{"compound": "AuIn2Sb2", "space_group": "#2", "system": "neutral antimony antisite on the gold site, 30-atom simulation cell, with respect to the elemental phases", "method": "GGA-PBEsol", "E_f [eV]": 1.12}
{"compound": "NaCl-type indium monotelluride", "method": "LDA", "compression modulus [GPa]": 53, "lab value": "bulk modulus = 69.7 GPa (6-coordinate)"}
{"compound": "rutile WO2", "space_group": "P42/mnm", "system": "(100) surface, 7.5 Å film", "method": "GGA-PBEsol", "γ_surf [J m-2]": 1.99}
{"compound": "ordered Mo0.25W0.75Se2", "system": "2D sheet", "method": "HSE06@PBE", "CBM depth below vacuum [eV]": 3.20}
{"compound": "SnCu", "system": "(10-10) film, about 11 Å thick", "method": "GGA-PBEsol", "remark": "doubtful", "DOS near EF (about ±0.2 eV) [states/eV per atom]": 0.463}
{"compound": "GeSi3C3Sn", "space_group": "#156", "system": "neutral copper interstitial, 32-atom simulation cell, with respect to the elemental phases", "method": "GGA-PBEsol", "E_f [eV]": 1.12}
{"compound": "CsInO2", "space_group": "#194", "system": "neutral indium vacancy, cell size N_atoms = 32", "method": "PW91", "total magnetic moment per cell [μB]": 3, "largest local spin magnetic moment μ_spin [μB]": 0.493}
{"compound": "α-cadmium sulphate", "space_group": "#31", "system": "lithium at the cadmium position, substitution level 1/4", "method": "GGA-PBE", "remark": "doubtful", "total magnetic moment per cell [μB]": 0.002, "largest local spin magnetic moment μ_spin [μB]": 0.000}
{"compound": "InGa5Se6", "space_group": "#8", "method": "r2SCAN+D3(BJ)", "average spacing between neighboring layers [Å]": 8.102}
{"compound": "NaBa3BiO6", "space_group": "#167", "method": "MACE-MPA-0 (machine-learned potential)", "volume [Å3/atom]": 18.1}
{"compound": "CrTaSe4", "space_group": "#187", "system": "neutral fluorine interstitial, 24-atom simulation cell, with respect to the elemental phases", "method": "rev-vdW-DF2", "remark": "doubtful", "E_f [eV]": -1.33}
{"compound": "Sr4PtAu3As4", "space_group": "#194", "system": "neutral hydrogen interstitial, cell size N_atoms = 24", "method": "GGA-PBE", "max. displacement of host atoms [Å]": 0.205}
{"compound": "ordered In0.5Ga0.25Al0.25Sb0.25As0.75", "space_group": "#25", "method": "LDA", "average distance between As and its 4 nearest neighbours [Å]": 2.542}
{"compound": "WC-type niobium nitride", "system": "neutral carbon interstitial, cell size N_atoms = 36", "method": "rSCAN", "DOS near EF (about ±0.4 eV) [states/eV per atom]": 0.138}
{"compound": "ordered Mg0.5Zn0.5O", "space_group": "#26", "system": "neutral oxygen vacancy (site 2 of 2), 32-atom simulation cell, with respect to the elemental phases", "method": "r²SCAN", "E_f [eV]": 5.14}
{"compound": "titanium dioxide (TiO2)", "space_group": "#62", "system": "(001) slab, 13.5 Å thick film", "method": "GGA-PBEsol", "average nearest-neighbor distance ⟨dNN⟩ [Å]": 1.834, "film thickness t from the outermost nuclear positions [Å]": 12.32, "minimum atomic pair distance r_min [Å]": 1.774}
{"compound": "FeCoTe2", "space_group": "#115", "system": "2D sheet, 3L", "method": "r²SCAN", "remark": "doubtful", "workfunction [eV]": 4.11}
{"compound": "ordered PtSi0.25Ge0.75", "space_group": "#6", "method": "GGA-PBE", "DOS near EF (about ±0.4 eV) [states/eV per atom]": 0.260}
{"compound": "indium phosphide (InP)", "method": "PET-OMAD-S (machine-learned potential)", "compression modulus [GPa]": 63, "lab value": "bulk modulus = 71 GPa (from measured elastic constants)"}
{"compound": "ordered CsMg0.5Cd0.5Br3", "space_group": "#164", "system": "(10-10) slab, 13.1 Å thick film", "method": "LDA", "theoretical VBM–CBM gap [eV]": 3.20}
{"compound": "Si6C5Ge", "space_group": "#25", "system": "boron at the carbon position (site 3 of 3), doped with 10% boron", "method": "r²SCAN", "unit-cell parameter a [Å]": 3.138, "cell parameter along the b axis [Å]": 9.782, "c-axis lattice parameter [Å]": 4.632, "avg. dopant–NN distance (4 neighbors) [Å]": 1.966, "change in average atomic volume [%]": 1.817}
{"compound": "Ru2Al3", "space_group": "I4/mmm", "system": "Zn substituting for Al (next to 9 Al and 5 Ru), 1 in 15", "method": "optB88-vdW", "remark": "doubtful: it includes the strain energy of another functional's geometry", "substitution energy [eV]": 1.23}
{"compound": "NaLiAsPN4", "space_group": "#82", "system": "neutral lithium vacancy, 32-atom simulation cell, with respect to the elemental phases", "method": "r2SCAN+D4", "E_f [eV]": 4.43}
{"compound": "HfSSe", "space_group": "#156", "system": "2D sheet, 3L", "method": "GGA-PBE", "remark": "doubtful: it includes the strain energy of another functional's geometry", "cleaving energy [J m-2]": -0.02}